According to PBEsol, Cd₂I₃Cl₃ (C2, #5) (remark: doubtful) has a lattice parameter a of 12.62 angstrom and a c-axis length of 10.22 angstrom.

According to r2SCAN, monoclinic indium niobate has a lattice parameter a of 4.858 angstrom, a unit cell dimension b of 5.798 angstrom, a c-axis length of 5.154 angstrom, a density ρ of 6.218 g/cm^3, a mean nearest-neighbour (NN) spacing of 1.955 angstrom and a conventional-cell β of 91.02 deg. Experimentally, InNbO4 (P2/c) has a = 4.836, b = 5.771, c = 5.144 Å (powder X-ray diffraction, on the paper's own axes).

According to r2SCAN, BaHfSb2 (C2/m) has a lattice parameter a of 7.562 angstrom, a unit cell dimension b of 4.365 angstrom, a c-axis length of 8.229 angstrom, a density ρ of 7.184 g/cm^3, a mean nearest-neighbour (NN) spacing of 3.085 angstrom and an average distance from Sb to its 3 nearest neighbors of 2.964 angstrom.

According to HSE06, InGa2Al2As5 (I-4m2) (+3% uniaxial strain along [110]) has a lattice parameter a of 4.117 angstrom, a c-axis length of 28.64 angstrom, a density ρ of 4.674 g/cm^3, a mean nearest-neighbour (NN) spacing of 2.493 angstrom, a smallest first-neighbour distance of gallium of 2.479 angstrom and a longest Ga bond length in the first coordination shell of 2.489 angstrom.

According to r2SCAN, RuPtO4 (Cmmm) has a lattice parameter a of 6.384 angstrom, a unit cell dimension b of 6.391 angstrom, a c-axis length of 3.133 angstrom, a density ρ of 9.355 g/cm^3, a mean nearest-neighbour (NN) spacing of 1.962 angstrom and an average distance from Ru to its 6 nearest neighbors of 1.967 angstrom.

At the r2SCAN level, MgHg₃SeTe₃ (R3m, #160) (ε_biax = -1.6% in the (0001) plane) shows a lattice parameter a of 4.499 angstrom, a c-axis length of 45.09 angstrom, a density ρ of 6.856 g/cm^3, a mean nearest-neighbour (NN) spacing of 2.749 angstrom, a smallest first-neighbour distance of mercury of 2.663 angstrom and a longest Hg bond length in the first coordination shell of 2.843 angstrom.

At the r2SCAN+D3(BJ) level, Sn2GeSSe5 (P3m1) shows a lattice parameter a of 3.725 angstrom, a c-axis length of 18.40 angstrom, a density ρ of 5.535 g/cm^3, a mean nearest-neighbour (NN) spacing of 2.637 angstrom, a smallest first-neighbour distance of tin of 2.682 angstrom and a longest Sn bond length in the first coordination shell of 2.685 angstrom.

At the r2SCAN level, Sc₃In₂AlN₆ (P3̄m1, #164) shows a lattice parameter a of 3.187 angstrom, a c-axis length of 15.39 angstrom, a density ρ of 5.832 g/cm^3 and a mean nearest-neighbour (NN) spacing of 2.223 angstrom.